DFT results

compound & space group & case & expt. & theory & remark & result \\
\hline
MnSi2Sm & No. 63 & - & saturation moment per atom = 0.475 μB (powder, 4.2 K, magnetisation extrapolated to infinite field) & r²SCAN & 4f moments left out & largest atomic magnetic moment 3.10 Bohr magnetons; J_s 0.00 T; modulus of the electron spin polarization P(E_F) 0.00 %; FM stabilisation energy against the most favourable competing order -44 meV per magnetic atom \\
BaCa7Hf12O32 & No. 8 & - & - & r²SCAN & - & mass density 6.83 g cm⁻³; signed distance to the hull of all other phases (positive above) 76 meV per atom; E_coh 7.15 eV/atom \\
AuIr2Y5 & No. 140 & - & - & r²SCAN & - & modulus of rigidity 21 GPa; E-modulus 59 GPa \\
Ba2CaO6U & No. 14 & - & - & r²SCAN & - & modulus of rigidity 45 GPa; E-modulus 119 GPa \\
LiCd2InS4 & Pmn21 & - & - & r²SCAN & - & ΔH_f -0.97 eV/atom \\
Cd6O8Sn & No. 225 & - & - & r²SCAN & - & ΔH_f -1.38 eV/atom \\
Ag2HgGeTe2Se2 & C2 & - & - & r²SCAN+rVV10 & - & volume per atom 28.3 A^3/atom \\
TmRuZn & Imma & - & - & r²SCAN & - & mass density 10.76 g cm⁻³; signed distance to the hull of all other phases (positive above) -6 meV per atom; density of states at the Fermi level 0.60 per eV per atom \\
In2Mg3Se6 & No. 146 & - & - & r²SCAN+rVV10 & - & volume per atom 27.7 A^3/atom \\
La2NSb & No. 64 & - & - & r²SCAN+rVV10 & - & ΔH_f -1.61 eV/atom \\
CeCuP2Zn & No. 156 & - & - & r²SCAN & - & bulk modulus 88 GPa \\
As2Er3Te & No. 164 & - & - & r²SCAN+rVV10 & - & ΔH_f -1.78 eV/atom \\
LiMgSb & F-43m & - & - & r²SCAN & - & mass density 3.99 g cm⁻³; signed distance to the hull of all other phases (positive above) 255 meV per atom; E_coh 2.39 eV/atom; density of states at the Fermi level 0.17 per eV per atom \\
In3Mg & No. 221 & - & - & r²SCAN & - & ΔH_f -0.07 eV/atom \\
AsIn(110) slab & - & - & - & RPBE & relaxed again to a volume 9% larger than its try's & RPBE ΔE_ads(*O) 1.22 eV; ΔE_CO* (RPBE) -0.05 eV; RPBE ΔΔE_ads (O − CO) 1.28 eV \\
Mg2PtGe2 & C2/m & - & - & r²SCAN & - & bulk modulus 90 GPa \\
LaNiZn & Pnma & - & - & r²SCAN & - & ΔH_f -0.35 eV/atom \\
Ga2S2Te & No. 109 & - & - & HSE & - & total magnetic moment per atom 0.00 μ_B/atom \\
AlNiTh & No. 189 & - & - & r²SCAN & - & ΔH_f -0.60 eV/atom \\
AlIn3O6 & No. 148 & - & - & r²SCAN & - & calculated smallest direct gap 2.51 eV \\
FePd2Pt2 & I4/mmm & - & - & r²SCAN & the magnetic order is undecided & total magnetic moment per atom 0.00 μ_B/atom \\
InNTi4(20-1) slab & No. 12 & - & - & r²SCAN & - & surface energy γ 1.77 J m⁻² \\
Cd7Sb32Sn16TaZn8 & No. 81 & - & - & r²SCAN+rVV10 & - & volume per atom 32.7 A^3/atom \\
B2 CuSc(221) slab & No. 221 & - & - & r²SCAN & - & surface energy γ 1.53 J m⁻² \\
Ag16Al8BiGa7Se32 & No. 82 & wavelength: 800, thickness: 1000, diameter: 30, bias: 2, gap: own, bands: semilocal & - & HSEsol, with r²SCAN's spin-orbit correction & - & calculated absorber energy bandgap (E_g) in the photodiode 1.38 eV \\
BaSbTl2 & No. 99 & - & - & r²SCAN+rVV10 & - & bulk modulus 31 GPa \\
Sc4As3Se & Cmmm & - & - & r²SCAN+rVV10 & 100% if the elements aren't told apart & proportion of the equilibrium particle surface occupied by the dominant facet type 67 % \\
AsInS3 & No. 36 & hydrogen interstitial & - & the study of a defect (r²SCAN+rVV10, against HSE06's band edges) & - & formation energy of the defect with the Fermi level at mid-gap, under growth conditions that favour it 0.87 eV \\
Mg2O5Sr3(103) slab & No. 71 & - & - & r²SCAN & may be polar & surface energy γ 1.03 J m⁻² \\
AlGeTe & No. 166 & neutral missing tellurium atom & - & r²SCAN+rVV10 & - & change in total supercell magnetisation on introducing a vacancy 0.00 Bohr magnetons \\
Ti5P3 & P63/mcm & - & - & GGA-PBEsol & - & bulk modulus 165 GPa \\
BGaTa4(101) slab & No. 124 & - & - & r²SCAN & - & surface energy γ 3.04 J m⁻² \\